AgF$_{5}$Zn (#2) was studied in r2SCAN+rVV10, where its cell volume per atom equals 13 A^3/atom.
Within r2SCAN+rVV10, AuLuSn (#216) is found to have a cell volume per atom of 24 A^3/atom. Experiment gives it a volume of 23.58 Å³/atom (diffraction).
PbSnF8 (I-4m2) was studied in r2SCAN+rVV10, where its cell volume per atom equals 12 A^3/atom.
Within r2SCAN+rVV10, CdGaI3 (P-31m) is found to have a cell volume per atom of 44 A^3/atom.